Simulation summary

[mBEEF] tetragonal Pb₄V₃O₁₀ [I4/mmm, no. 139]: theoretical E_gap = 0.00 eV
[PBEsol] monoclinic BaHfAsPO₈ [Cm, no. 8], under biaxial strain of +2.4% in the (100) plane: average of the two in-plane principal stresses (tension taken as positive) = 3.403 GPa
[LDA] monoclinic Ag₂YGaGeO₆ [C2, no. 5] (remark: doubtful: it includes the strain energy of another functional's geometry): formation energy per atom = -1.89 eV atom⁻¹
[evGW0@r2SCAN] tetragonal PbZnSe₂ [I-42d, no. 122]: theoretical min. direct gap = 1.572 eV
[HSE06] Cd2LuSbO6 [C2/m], on the lattice of Ca2LuSbO6: theoretical min. direct gap = 2.993 eV, median photon energy of the optical transitions = 9.786 eV
[HSE06+BSE] CSe2 [Pbcn]: E_b (lowest direct exciton) = 1.390 eV
[PBEsol] monoclinic HfTaNbWC₄ [Cm, no. 8], -1% [001] uniaxial strain: cell volume per atom = 11.0 Å³/atom
[r2SCAN+rVV10] orthorhombic PbSiOSe₂ [P2₁2₁2₁, no. 19]: cell volume per atom = 24.5 Å³/atom
[BEEF-vdW] ScRhCoSi2 [C2]: near-Fermi-level density of states (DOS, window half-width ≈ 0.4 eV) = 0.534 states/eV per atom
[rev-vdW-DF2] NdS3 [Cmcm], at 0.5 GPa: maximum distance from Nd to its first-shell neighbors = 2.952 angstrom, volumetric strain = -0.953 %
[HSE06+D3(BJ)] orthorhombic scandium oxybromide (ScOBr) [Pmmn, no. 59]: theoretical E_gap = 4.85 eV
[PBEsol] tetragonal VMnAl₂ [P4/mmm, no. 123], under biaxial strain of -3% in the (001) plane: cell length a = 2.610 angstrom, c-axis length = 7.703 angstrom, mass density = 5.057 g/cc, average nearest-neighbor distance = 2.601 angstrom, shortest Mn–neighbor distance in the first coordination shell = 2.598 angstrom, maximum distance from Mn to its first-shell neighbors = 2.610 angstrom
[r2SCAN] Cu2CdHfSe4 [I-42m], +0.5% uniaxial strain along [001]: cell volume per atom = 24.4 Å³/atom
[PBEsol] trigonal lanthanum titanium trioxide (LaTiO₃) [P3m1, no. 156], with the lattice vectors of LaScO₃: near-Fermi-level density of states (DOS, window half-width ≈ 0.2 eV) = 0.536 states/eV per atom, spin polarization near the Fermi level = 91.52 %, max. atomic spin moment m_s = 0.846 Bohr magnetons; vs experimental value: unstrained LaTiO3 (orthorhombically distorted perovskite, Pnma): ordered moment 0.46 μB (for Ti, neutron scattering)
[HSE06] monoclinic TaV₃Co₄Ge₄ [Cc, no. 9] (remark: doubtful: it includes the strain energy of another functional's geometry): total-energy difference E − E(ordered Pm) = 2.717 meV per atom
[rMS-RPBEl] tetragonal TiWN [P4/nmm, no. 129]: cell volume per atom = 12.0 Å³/atom
[r2SCAN] cubic HfPdNiGa [F-43m, no. 216], with the lattice vectors of TiPdNiGa: incompressibility = 250 GPa
[HSE06] tetragonal zinc tin antimonide (ZnSnSb₂) [I-42d, no. 122], +1.6% [110] uniaxial strain: cell volume per atom = 32.0 Å³/atom
[SCAN+rVV10] tetragonal Sc₅IrIn₄ [P4/mmm, no. 123], biaxially strained by +1% in the (001) plane, cell otherwise fixed: near-Fermi-level density of states (DOS, window half-width ≈ 0.2 eV) = 0.743 states/eV per atom
[r2SCAN] orthorhombic Rh₃AgCu₂Al₂ [Pmmm, no. 47], +1.6% [010] uniaxial strain: near-Fermi-level density of states (DOS, window half-width ≈ 0.2 eV) = 0.359 states/eV per atom, energy relative to the unstrained structure = 2.450 meV per atom, σ_uniaxial (tensile > 0) = 3.635 GPa
[r2SCAN+rVV10] Ti5Co4Al [P4/mmm]: formation energy per atom = -0.42 eV atom⁻¹
[HSE06] tetragonal Au₂InBS₄ [I-4, no. 82]: mass density = 6.801 g/cc, average nearest-neighbor distance = 2.150 angstrom, cell length a = 5.525 angstrom, c-axis length = 10.36 angstrom, ⟨d_NN⟩ (Au site, 4-fold coordination) = 2.524 angstrom
[r2SCAN] orthorhombic Au₃Cu [Pmmn, no. 59]: mass density = 16.79 g/cc, average nearest-neighbor distance = 2.787 angstrom, cell length a = 4.689 angstrom, length of lattice vector b = 5.590 angstrom, c-axis length = 4.938 angstrom, closest interatomic contact involving gold = 2.781 angstrom
[PBEsol] monoclinic Pb₃Sn₂CdS₆ [C2/m, no. 12]: Voigt–Reuss–Hill shear modulus = 28.29 GPa, polycrystalline Young's modulus (Hill) = 73.38 GPa, Poisson's ratio (Hill) = 0.297, longitudinal wave velocity of the polycrystalline aggregate = 3.824 km s⁻¹, polycrystalline transverse sound velocity = 2.055 km s⁻¹, θ_D^el = 236.7 K
[MACE-MPA-0 (machine-learned potential)] hexagonal Sc₃RhCu₂Al₃ [P-62m, no. 189] (remark: doubtful: it relaxed to a cell whose proportions differ from the given one's by over 8%): cell volume per atom = 17.2 Å³/atom
[HSE06] Rb2TiBrCl5 [I4mm], +0.75% uniaxial strain along [110]: theoretical E_gap = 3.16 eV
[r2SCAN] monoclinic Na₂N₂F [C2/m, no. 12]: mass density = 2.489 g/cc, average nearest-neighbor distance = 1.855 angstrom, cell length a = 6.055 angstrom, length of lattice vector b = 3.286 angstrom, c-axis length = 6.791 angstrom, ∠(a, c) of the conventional cell = 113.3 deg
[r2SCAN+D3(BJ)] triclinic C₁₂H₄F₄Br₂O₂ [P-1, no. 2]: theoretical E_gap = 1.33 eV
[HSE06] monoclinic CsY₅S₈ [C2/m, no. 12]: theoretical E_gap = 3.15 eV
[optPBE-vdW] rhombohedral In₂Ga₂PSb₃ [R-3m, no. 166]: theoretical E_gap = 0.00 eV
[r2SCAN] tetragonal In₃GaAs₃P [P4/mmm, no. 123], under biaxial strain of -1.2% in the (001) plane: cell volume per atom = 21.1 Å³/atom
[M06-SX] trigonal MgZn₅Se₂Te₄ [P3m1, no. 156], +2.25% [1-100] uniaxial strain: theoretical E_gap = 1.69 eV